Crystal & Symmetry & System & experiment & Method & Volume [Å³ per atom] \\
\hline
B2 MgAg & Pm-3m & at 10 GPa & MgAg (Pm-3m) at ambient pressure: volume = 18.00 Å³/atom (diffraction) & PET-OMAD-S (machine-learned potential) & 15.8 \\
LiF & Fm-3m & at 6 GPa & LiF (Fm-3m) at ambient pressure: volume = 8.17 Å³/atom (diffraction) & PBEsol & 7.4 \\
AsAlNP & Pmm2 & - & - & PET-MAD-S 1.6 (machine-learned potential) & 15.4 \\
ordered In0.5Ga0.5Te & P4/mmm & - & - & r2SCAN+rVV10 & 27.5 \\